Computed values

zinc-blende GaSb in F-43m by vdW-DF3-opt2 → elastic constant C33 73.9 GPa, elastic constant C44 37.1 GPa, elastic constant C66 37.1 GPa; vs measured: C44 43.3 GPa (cubic, 298 K)
tetragonal Pb<sub>2</sub>CsBr<sub>5</sub> in I4/mcm, tetragonal by r²SCAN+rVV10 → elastic constant C33 20.4 GPa, elastic constant C44 11.4 GPa, elastic constant C66 18.2 GPa
Nb2CAs MAX phase in P63/mmc by PBE0 → elastic constant C33 414 GPa, elastic constant C44 193 GPa, elastic constant C66 138 GPa
HfGeO<sub>4</sub> in I4<sub>1</sub>/a, tetragonal by LAK → elastic constant C33 327 GPa, elastic constant C44 78.3 GPa, elastic constant C66 119 GPa
scheelite-type CaMoO4 in I41/a by r²SCANh → elastic constant C33 134 GPa, elastic constant C44 37.9 GPa, elastic constant C66 47.6 GPa; vs measured: C33 126.5 GPa (single crystal), C44 36.8 GPa (powellite, single crystal, 298 K), C66 46.1 GPa (single crystal, 293 K)
Ta in Im-3m, cubic by LAK → elastic constant C33 249 GPa, elastic constant C44 88.9 GPa, elastic constant C66 88.9 GPa; vs measured: C44 82 GPa (bcc, 300 K, adiabatic)
Cu<sub>2</sub>CeSi<sub>2</sub> in I4/mmm, tetragonal by r²SCAN+D4 → elastic constant C33 203 GPa, elastic constant C44 94.3 GPa, elastic constant C66 70.8 GPa
EuO in Fm-3m by rVV10 → elastic constant C33 218 GPa, elastic constant C44 54.5 GPa, elastic constant C66 54.5 GPa; vs measured: C44 54.2 GPa (single crystal, 78 K, ultrasonic velocities)